formula, space group, case, functional, remark, result, measured
GaMgAgTe₃, Cc, -, "the study of doping limits (r2SCAN+rVV10, against HSE06's band edges)", -, p-type doping limit above the valence-band top 0.23 eV; n-type doping limit below the conduction-band bottom 0.665 eV, -
La8Cu7CrO24, Pm-3m, -, r2SCAN+U, -, energy of formation -2.35 eV/atom, -
In₃AgSb₂Te₂, P-4m2, -, HSE06+D3, -, calculated band gap 0.61 eV, -
ZnC₄H₂O₄·2H₂O, P2₁/c, -, r2SCAN+rVV10, -, energy of formation -0.92 eV/atom, -
ZnCdMg₂O₄, Pmn2₁, -, DFT-r2SCAN, -, density 4.71 g/cm³; energy above competing phases 78 meV/atom; cohesive energy 4.29 eV/atom, -
Bi₃Sr, Pm-3m, -, DFT-PBEsol, -, density 9.58 g/cm³; energy above competing phases -17 meV/atom; states at Fermi level 0.43 per eV per atom, -
TiFe₃O₆, P1, -, r2SCAN+U, -, bulk modulus 195 GPa, -
NiGeAs, Pmn21, -, DFT-r2SCAN, -, density 7.30 g/cm³; energy above competing phases 37 meV/atom; cohesive energy 3.99 eV/atom; states at Fermi level 0.18 per eV per atom, -
Mo₄W₄Ta, I4/mmm, -, DFT-r2SCAN, -, net moment 0.00 μB/atom, -
LaCoB5O10, P21/c, -, r2SCAN+U, -, volume 9.4 Å³/atom, volume 9.59 Å³/atom (diffraction)
layered perovskite strontium pyroniobate, Cmc2₁, V(Nb)[0] center, DFT-r2SCAN, -, change of the net moment by a vacancy 1 μB, -
barium zinc orthosilicate, P6₃, -, DFT-r2SCAN, -, net moment 0.00 μB/atom, -
BiNi₂S(001) surface, Pmma, spin polarisation off, DFT-r2SCAN, -, surface energy 0.09 J/m2, -
Ga₂SiTe, I-42d, Mgᵢ center, r2SCAN+rVV10, with the framework broken, binding energy of one added Mg atom -1.46 eV, -
ScCuS₂, P3m1, -, DFT-HSE06, -, energy of formation -1.49 eV/atom, -
pyrochlore samarium zirconate, -, -, DFT-r2SCAN, -, bulk modulus 178 GPa, bulk modulus 173 GPa (ultrasonic pulse-echo)
Be7Cd8SnGe16P32, I-4, -, r2SCANh, -, volume 20.2 Å³/atom, -
CoTi, Pm-3m, -, DFT-PBEsol, the magnetic order is undecided, largest atomic moment 0.76 μB; magnetisation 0.33 T; size of the spin polarisation at Fermi level 19 %; lead of parallel spins over the best other order 0.0 meV per magnetic atom, -
Rh₄SiAs₃(001) surface, Pm, -, the study of adsorption in HSE06+D4 (starting from r2SCAN's structures), on one of two sides that nearly tie, adsorption energy of H by HSE06+D4 -0.37 eV; adsorption energy of H less that of CO by HSE06+D4 0.88 eV, -
TaTi₅C₃, C2/m, -, DFT-r2SCAN, -, density 6.34 g/cm³; energy above competing phases 28 meV/atom; cohesive energy 6.75 eV/atom; states at Fermi level 0.53 per eV per atom, -
orthorhombic strontium hafnate(121) surface, Pnma, -, DFT-r2SCAN, -, surface energy 1.43 J/m2, -
wolframite-type iron orthoniobate, -, -, DFT-HSE06, -, calculated band gap 3.59 eV, "optical gap 2.04 eV (monoclinic, powder, diffuse reflectance)"
TlTaTi₂, P4/mmm, -, DFT-r2SCAN, -, elongation of the equilibrium shape 1; flatness of the equilibrium shape 1.209; share of the equilibrium shape on its main form of face 26 %; mean surface energy of the equilibrium shape 1.76 J/m²; formation energy of a 5 nm particle 0.222 eV per atom; sphericity of the equilibrium shape 0.95, -
ThTb₃N₄, Cmmm, -, DFT-r2SCAN, 4f moments left out, net moment 0.00 μB/atom, -